- ordered Mg0.4Cd0.4Hg0.2Se (space group No. 156): GGA-PBE (remark: doubtful: the gap is so narrow that the bands may be inverted) conduction-band effective mass 0.06 m0
- beta-Sn3N4 (space group P63/m), +2% uniaxial strain along [0001]: GGA-PBEsol lattice constant a 8.781 Å, c 3.504 Å, ρ_calc 5.850 g/cm3, average distance from each atom to its closest neighbor 2.035 Å, minimum distance from Sn to its nearest neighbors 2.024 Å, longest Sn–neighbour distance in the first coordination sphere 2.064 Å; vs experimental value: unstrained Sn3N4 (γ, spinel, Fd-3m): density = 7.42 g/cm³
- Ag3In (space group No. 187): WC average DOS within approximately ±0.2 eV of the Fermi level 0.267 states/eV per atom, ⟨vF⟩ 11.32 10⁵ m/s
- Ag3CuAu2Sn2 (space group No. 6): r²SCAN calculated E_gap 0.00 eV
- ordered InTe0.5Se0.25S0.25 (space group No. 42), +2% biaxial strain in the (010) plane, other dimensions held: GGA-PBEsol calculated E_gap 0.00 eV
- ordered Hg0.5Zn0.5S (space group No. 156): GGA-PBEsol (remark: doubtful: the gap is so narrow that the bands may be inverted) hole eff. mass (directional harmonic avg.) 0.130 m0
- BaSiN2 (space group No. 156): r2SCAN+D3(BJ) calculated E_gap 0.15 eV; vs experimental value: BaSiN2 (Cmce): band gap = 4.1 eV (powder, diffuse reflectance)
- α-cristobalite SiO2, +2% uniaxial strain along [110], other dimensions held: GGA-PBE calculated E_gap 5.41 eV; vs experimental value: unstrained SiO2 (amorphous, fused silica): band gap = 9.0 eV (298 K)
- ordered Hf0.5Zr0.25Ti0.25O2 (space group No. 35), -3% uniaxial strain along [100]: PET-MAD-S 1.6 (machine-learned potential) volume 11.8 Å^3/atom
- TiS2 (space group No. 164): PBE+D3(BJ) (remark: without LO-TO splitting) highest Γ-point phonon frequency 384 1/cm
- ZnSiN2 (space group No. 156), +1.5% biaxial strain in the (0001) plane: GW (G0W0@PBE) calculated E_gap 1.34 eV
- Ge3Si5 (space group P3m1): GGA-PBEsol lattice constant a 3.892 Å, c 12.85 Å, ρ_calc 3.529 g/cm3, average distance from each atom to its closest neighbor 2.377 Å
- hcp Ir (space group P63/mmc): GGA-PBE average DOS within approximately ±0.2 eV of the Fermi level 1.229 states/eV per atom, ⟨vF⟩ 5.266 10⁵ m/s, GH 140.0 GPa, Young's modulus (Voigt–Reuss–Hill average) 369.8 GPa, total energy with respect to the face-centered cubic phase 73.79 meV/atom, Poisson's ratio νH in the Hill approximation 0.320; vs experimental value: Ir (Fm-3m): Young's modulus = 527 GPa (dynamic); Ir (fcc, Fm-3m): shear modulus = 210 GPa, Poisson's ratio = 0.26 (298 K, annealed)
- LiBiHfTiO6 (space group No. 216), at 9 GPa: PET-OMat-S (machine-learned potential) volume 12.1 Å^3/atom
- In2PN (space group R3m): GGA-PBEsol formation energy from the elements 0.06 eV per atom
- Li8HfO6 (space group R-3), +1% biaxial strain in the (0001) plane: GGA-PBEsol (remark: doubtful) conduction-band effective mass 1.53 m0